DFT results

r²SCAN+rVV10 predicts that AlN in the NaCl (B1) structure containing 4.17% boron and 4.17% yttrium on the metal sites (stress-free, one quasi-random Al44B2Y2N48 cell) (remark: not checked against measurements) has a unit-cell dimension a of 4.092 Å. r²SCAN+rVV10 gives AlN in the NaCl (B1) structure containing 12.5% beryllium and 12.5% tin on the metal sites (stress-free, one quasi-random Al36Be6Sn6N48 cell) (remark: not checked against measurements) a unit-cell dimension a of 4.115 Å. DFT (LDA) predicts that polar orthorhombic (Pca21) Hf0.5Zr0.5O2 with Sr on 3.12% of the cation sites, compensating vacancies on 1.56% of the O sites and uncompensated vacancies on 1.56% of the O sites (stress-free, one quasi-random Zr16Hf15SrO62 cell) (remark: not checked against measurements) has a unit-cell dimension a of 5.186 Å, a cell length b of 5.009 Å and a cell length c of 5.041 Å. DFT-PBEsol predicts that perovskite-type BaTiO3 in which strontium replaces 6 of the barium atoms and hafnium replaces 6 of the titanium atoms in 8 formula units (one quasi-random cell, stress-free, space group Cc, pseudocubic axes a ≤ b ≤ c) (remark: not checked against measurements) has a length of lattice vector a of 4.048 Å, a unit-cell dimension b of 4.048 Å, a unit-cell dimension c of 4.066 Å, a V/f.u. of 66.63 Å^3 and a greatest deviation of any interaxial angle from 90° of 0.1 °. r²SCAN+rVV10 predicts that layered hexagonal (held flat) AlN with Zr on 6.25% of the cation sites and compensating vacancies on 2.08% of the cation sites (clamped to the wurtzite phase's (0001) plane at 0% biaxial strain, one quasi-random Al44Zr3N48 cell) (remark: not checked against measurements) has a unit-cell dimension a of 3.149 Å and a cell length c of 4.440 Å. DFT (LDA) gives zinc-blende AlN doped with 6.25% Mg on the cation sublattice and compensated by 2.08% vacancies on the N sublattice (stress-free, one quasi-random Al45Mg3N47 cell) (remark: not checked against measurements) a unit-cell dimension a of 4.369 Å. r²SCAN+rVV10 gives AlN in the zinc blende structure with P on 4.17% of anion sites (stress-free, Al48P2N46 cell) (remark: not checked against measurements) a unit-cell dimension a of 4.410 Å. DFT-r2SCAN gives GaN in the NaCl (B1) structure containing 8.33% beryllium and 8.33% hafnium on the metal sites (stress-free, one quasi-random Ga40Be4Hf4N48 cell) (remark: not checked against measurements) a unit-cell dimension a of 4.258 Å. DFT-PBEsol predicts that perovskite-type CaTiO3 in which lanthanum replaces 4 of the calcium atoms and scandium replaces 4 of the titanium atoms in 8 formula units (one quasi-random cell, stress-free, space group P1, pseudocubic axes a ≤ b ≤ c) (remark: not checked against measurements) has a length of lattice vector a of 3.919 Å, a unit-cell dimension b of 3.929 Å, a unit-cell dimension c of 3.930 Å and a V/f.u. of 60.51 Å^3. DFT-PBEsol predicts that Ni3Sn4 [C2/m, monoclinic] (Ni3Sn4-type structure, axes b < c < a, β = 105°) has a length of lattice vector a of 12.111 Å, a unit cell dimension b of 4.037 Å, a cell length c of 5.188 Å and a unit cell parameter beta of 105.26 °. Measurements on it find a = 12.214, b = 4.06, c = 5.219 Å (diffraction, on the paper's own axes). DFT-r2SCAN predicts that layered hexagonal phase of GaN containing beryllium at 25% and hafnium at 25% of the cation sites, constrained to stay flat (stress-free, one quasi-random Ga24Be12Hf12N48 cell) (remark: not checked against measurements) has a unit-cell dimension a of 3.315 Å and a cell length c of 4.730 Å. DFT-r2SCAN gives GaN in the NaCl (B1) structure containing 25% zinc and 8.33% tungsten on the metal sites (stress-free, one quasi-random Ga32Zn12W4N48 cell) (remark: not checked against measurements) a unit-cell dimension a of 4.283 Å. DFT-r2SCAN predicts that polar orthorhombic (Pca21) HfO2 with Lu on 6.25% of the cation sites and compensating vacancies on 1.56% of the O sites ((111) film at +2% biaxial strain, one quasi-random Hf30Lu2O63 cell) (remark: not checked against measurements) has a unit-cell dimension a of 5.299 Å, a cell length b of 5.083 Å and a cell length c of 5.117 Å. DFT (LDA) predicts that zinc blende Zn0.67Mg0.33O with Ga on 4.17% of the cation sites and compensating vacancies on 2.08% of the cation sites (stress-free, one quasi-random Zn29Mg16Ga2O48 cell) (remark: not checked against measurements) has a unit-cell dimension a of 4.499 Å. DFT-PBEsol gives vacancy-compensated Al-doped zinc-blende ZnO (Al on 4.17% and vacancies on 2.08% of cation sites) (stress-free, one quasi-random Zn45Al2O48 cell) a unit-cell dimension a of 4.537 Å. DFT-PBEsol predicts that AlN in the NaCl (B1) structure containing 2.08% lithium and 4.17% hafnium on the metal sites (stress-free, one quasi-random Al45Hf2LiN48 cell) (remark: not checked against measurements) has a unit-cell dimension a of 4.079 Å. DFT-r2SCAN predicts that layered hexagonal (held flat) GaN with Zn on 25% of the cation sites and Mo on 8.33% of the cation sites (stress-free, one quasi-random Ga32Zn12Mo4N48 cell) (remark: not checked against measurements) has a unit-cell dimension a of 3.338 Å and a cell length c of 4.766 Å. DFT (LDA) predicts that layered hexagonal ZnO doped with 8.33 cat% Ca, held flat (clamped to the wurtzite phase's (0001) plane at +3% biaxial strain, one quasi-random Zn44Ca4O48 cell) (remark: not checked against measurements) has a unit-cell dimension a of 3.328 Å and a cell length c of 4.598 Å.